HSE06 predicts that Zr<sub>2</sub>GaSb<sub>3</sub> (space group P-4m2, #115) has a volume of 22.2 Å³/atom.
PET-MAD-S 1.6 (machine-learned potential) gives Al<sub>2</sub>Se<sub>3</sub> (aluminum selenide) (space group Cc, #9) (-2% (001) biaxial strain) a volume of 24.5 Å³/atom. Experimentally, unstrained Al2Se3 (Cc) has a volume of 24.63 Å³/atom (diffraction).
PET-OMat-S (machine-learned potential) gives Sr<sub>2</sub>Ir<sub>3</sub>Au (space group R-3m, #166) a volume of 20.0 Å³/atom.
r2SCAN predicts that MgAgCu (space group P4/nmm, #129) has a volume of 15.8 Å³/atom.
PET-OMat-S (machine-learned potential) gives AuSn<sub>2</sub>Sb (space group C2/m, #12) a volume of 26.5 Å³/atom.
MACE-MPA-0 (machine-learned potential) gives Sn<sub>2</sub>MnTe<sub>4</sub> (space group C2/m, #12) a volume of 30.9 Å³/atom.
r²SCAN+D3(BJ) gives CsRbLi<sub>2</sub>S<sub>2</sub> (space group P4mm, #99) a volume of 24.3 Å³/atom.
PET-MAD-S 1.6+D3(BJ) (machine-learned potential) predicts that ZnGa2GeN4 (space group I-42m) has a volume of 11.2 Å³/atom.
HSE06 predicts that TiPdGe (space group P-62m, #189) (+3.6% (0001) biaxial strain) has a volume of 15.7 Å³/atom. Experiment gives unstrained TiPdGe (P-62m) a volume of 15.52 Å³/atom (293 K, diffraction).
r2SCAN predicts that KGaTe<sub>2</sub> (space group I4/mcm, #140) has a volume of 32.6 Å³/atom.
LDA gives VAu4 (space group I4/mmm) a volume of 15.8 Å³/atom.
PBEsol gives Zr2AgAl (space group I4/mmm) a volume of 18.9 Å³/atom.
SevenNet-0 (machine-learned potential) gives Y<sub>4</sub>MgZn (space group P4/mmm, #123) a volume of 27.8 Å³/atom.
r2SCAN gives Ba2ScSnO6 (space group Fm-3m) a volume of 14.4 Å³/atom.
PBEsol gives K2PbSe2O8 (space group R-3m) (-0.8% biaxial strain in the (11-20) plane) a volume of 15.1 Å³/atom.
HISS gives CsRbH2S2 (space group Pm) a volume of 29.0 Å³/atom.
r2SCAN predicts that Ir<sub>2</sub>CuAl (space group P4mm, #99) has a volume of 13.2 Å³/atom.
r²SCAN+rVV10 predicts that Ti<sub>2</sub>W<sub>2</sub>Co<sub>2</sub>CuPt (space group Fmmm, #69) has a volume of 13.5 Å³/atom.
r²SCAN+rVV10 gives In<sub>2</sub>Br<sub>4</sub>ICl (space group Cm, #8) a volume of 31.7 Å³/atom.
vdW-DF2 gives LaY<sub>2</sub>LuO<sub>6</sub> (space group P3m1, #156) (-1.5% (0001) biaxial strain) (remark: doubtful: the cell isn't fully relaxed) a volume of 14.8 Å³/atom.
PBEsol predicts that Y<sub>4</sub>HfZrN<sub>6</sub> (space group C2/m, #12) has a volume of 13.2 Å³/atom.
r2SCAN predicts that Ag<sub>10</sub>PtAu (space group Fmmm, #69) has a volume of 17.1 Å³/atom.
PBEsol predicts that CaNb<sub>2</sub>O<sub>6</sub> (calcium metaniobate) (space group C2/m, #12) has a volume of 13.6 Å³/atom. In experiments on CaNb2O6 (Pbcn), the volume is 12.41 Å³/atom (diffraction).
HSE06 predicts that Tl<sub>2</sub>S (thallium(I) sulfide) (space group P-3m1, #164) has a volume of 33.4 Å³/atom. When it is measured, the volume is 28.71 Å³/atom (diffraction).